Simulation summary

r²SCAN+D3(BJ) gives BiAlSb2Te6 (R3m, #160) a volume of 32 Å³/atom.
PBEsol predicts that tin dioxide (Pccn, #56) has a volume of 18 Å³/atom. Experiment gives SnO2 (P42/mnm) a volume of 11.92 Å³/atom (diffraction).